Simulation summary

vdW-DF-cx predicts that Ba₂CuO₂F [R3̄m, no. 166] has a G_VRH of 12.90 GPa, a Hill Young's modulus EH of 35.43 GPa, a c11 of 78.47 GPa, a c12 of 52.35 GPa and a c13 of 37.90 GPa.

r2SCAN meta-GGA gives SrCuAs [P6₃/mmc, no. 194] a G_VRH of 46.08 GPa, a Hill Young's modulus EH of 111.6 GPa, a c11 of 151.4 GPa, a c12 of 36.23 GPa, a c13 of 31.25 GPa and a c33 of 94.72 GPa.

r2SCAN meta-GGA predicts that MgO [P4₂/mnm, no. 136] has a G_VRH of 41.31 GPa, a Hill Young's modulus EH of 111.2 GPa, a c11 of 135.8 GPa, a c12 of 103.6 GPa and a c13 of 103.0 GPa. In the lab, MgO (Fm-3m) shows a shear modulus of 130 GPa and a Young's modulus of 332 GPa (polycrystal).

Stillinger-Weber (force field) gives Cd3ZnTe2S2 [Pmm2] a G_VRH of 26.90 GPa, a Hill Young's modulus EH of 69.36 GPa, a highest zone-center phonon frequency of the computed cell of 402.6 1/cm, an excess enthalpy over a mechanical mixture of Pmm2 Cd₃ZnS₄ and Pmm2 Cd₃ZnTe₄ of 35.87 meV atom⁻¹, a Voigt-Reuss-Hill Poisson ratio ν_VRH of 0.289 and a polycrystalline longitudinal sound velocity of 4.096 km s⁻¹.

PET-OMAD-S (machine-learned potential) predicts that Heusler ScCu₂In [Fm3̄m, no. 225] has a G_VRH of 46.33 GPa, a Hill Young's modulus EH of 120.6 GPa, a c11 of 132.5 GPa, a c12 of 85.58 GPa, a c44 of 72.90 GPa and a Voigt-Reuss-Hill Poisson ratio ν_VRH of 0.301.

DFT (PBEsol) predicts that IrSbTe [P2₁3, no. 198] has a G_VRH of 84.92 GPa, a Hill Young's modulus EH of 212.0 GPa, a c11 of 280.9 GPa, a c12 of 69.86 GPa and a c44 of 73.40 GPa.

PET-OMAD-S+D3(BJ) (machine-learned potential) predicts that Cd₂HgSTe₂ [I4̄m2, no. 119] has a G_VRH of 12.93 GPa, a Hill Young's modulus EH of 35.80 GPa, a c11 of 77.12 GPa, a c12 of 32.78 GPa, a c13 of 46.45 GPa and a c33 of 59.12 GPa.

PET-OMAD-S (machine-learned potential) gives InP [Cmc2₁, no. 36] a G_VRH of 29.94 GPa, a Hill Young's modulus EH of 77.64 GPa, a Voigt-Reuss-Hill Poisson ratio ν_VRH of 0.297, a polycrystalline longitudinal sound velocity of 4.663 km s⁻¹, a speed of sound (shear waves, polycrystal) of 2.507 km s⁻¹ and a Debye characteristic temperature from elastic data of 283.5 K. Measurements on InP (F-43m) find a shear modulus of 34 GPa, a Young's modulus of 89 GPa, a Poisson's ratio of 0.292 (isotropic average of measured elastic constants) and a longitudinal speed of sound of 5.13 km/s. Measurements on InP (zincblende, F-43m) find a transverse speed of sound of 3.1 km/s (300 K) and a Debye temperature of 321 K (300 K).

PET-OMAD-S (machine-learned potential) gives BaMg₂S₃ [Immm, no. 71] a G_VRH of 31.09 GPa, a Hill Young's modulus EH of 78.73 GPa, a Voigt-Reuss-Hill Poisson ratio ν_VRH of 0.266, a polycrystalline longitudinal sound velocity of 5.314 km s⁻¹, a speed of sound (shear waves, polycrystal) of 3.000 km s⁻¹ and a Debye characteristic temperature from elastic data of 351.4 K.

PET-OMAD-S (machine-learned potential) predicts that ZnSnSbP [Cc, no. 9] has a G_VRH of 27.22 GPa, a Hill Young's modulus EH of 70.26 GPa, a highest zone-center phonon frequency of the computed cell of 328.4 1/cm, an excess enthalpy over a mechanical mixture of I4̄2d ZnSnP₂ and I4̄2d ZnSnSb₂ of 20.92 meV atom⁻¹, a Voigt-Reuss-Hill Poisson ratio ν_VRH of 0.290 and a polycrystalline longitudinal sound velocity of 4.152 km s⁻¹.

Stillinger-Weber (force field) gives Zn₇SeTe₆ [R3m, no. 160] a G_VRH of 22.70 GPa, a Hill Young's modulus EH of 60.15 GPa, a c11 of 88.93 GPa, a c12 of 43.03 GPa, a c13 of 39.85 GPa and a c33 of 93.09 GPa.

PET-OMat-S+D3(BJ) (machine-learned potential) predicts that Sr₃Mg₃N₂Sb₂ [Fmmm, no. 69] has a G_VRH of 45.08 GPa, a Hill Young's modulus EH of 108.9 GPa, a highest zone-center phonon frequency of the computed cell of 415.6 1/cm, a Voigt-Reuss-Hill Poisson ratio ν_VRH of 0.208, a polycrystalline longitudinal sound velocity of 5.127 km s⁻¹ and a speed of sound (shear waves, polycrystal) of 3.113 km s⁻¹.